DFT results

Within DFT (PBEsol), rhombohedral Ni₄Zn in R-3m is found to have a N(E) within ~0.2 eV of E_F of 1.462 states/eV per atom, a near-E_F spin polarization of -63.33 % and a highest spin moment of any atom of 0.578 Bohr magnetons.
rhombohedral HfZrO₄ in R-3m was studied in DFT (r2SCAN), where its electron band mass equals 0.96 m0.
Within CHGNet 0.3.0 (machine-learned potential), cubic ThRu₂ in Fd-3m is found to have a cell volume per atom of 18.8 A^3/atom. When it is measured, the volume is 18.67 Å³/atom (diffraction).
orthorhombic Y₃In₅N₈ in Cmm2 (-2.4% biaxial strain in the (001) plane) was studied in DFT (PBE), where its electron band mass equals 0.18 m0.
spinel LiTi2O4 in Fd-3m was studied in DFT (PBE), where its unit-cell parameter a equals 8.440 Å, its D_calc equals 3.683 g cm⁻³, its mean nearest-neighbour distance equals 2.010 Å, its minimum first-shell coordination distance d_min of O equals 2.010 Å and its largest O–ligand distance in the first coordination shell equals 2.011 Å. When it is measured, a = 8.405 Å (spinel, 300 K).
Within PET-OMat-S (machine-learned potential), hexagonal TiAl in P-6m2 is found to have a softest optical mode frequency at q = 0 (negative if unstable) of 198.3 cm^-1.
CuAl2 in Cmcm was studied in DFT (PBEsol), where its calculated bandgap energy equals 0.00 eV. In the lab, CuAl2 (CuAl2 type, I4/mcm) shows a band gap of 0 eV (a metal, no gap).
Within DFT (PBE), hexagonal Hf₅GaSn₃ in P6₃/mcm is found to have a N(E) within ~0.4 eV of E_F of 0.552 states/eV per atom.
Within DFT (PBE), monoclinic Sc₂TaVAl₂As₂ in Pm (at 1.5 GPa) is found to have a calculated bandgap energy of 0.00 eV.
Within MACE-MPA-0 (machine-learned potential), tetragonal Mn₄CoP in P4/mcc is found to have an E_f of -0.07 eV atom⁻¹.
Within DFT (PBE), thortveitite-type In₂Ge₂O₇ in C2/m (at 7.5 GPa) is found to have a largest In–ligand distance in the first coordination shell of 2.212 Å and a relative volume change of -5.297 %.
3C-SiC in F-43m was studied in GFN1-xTB (tight binding), where its energy relative to the P63mc (form 1) phase equals -21.27 meV/atom.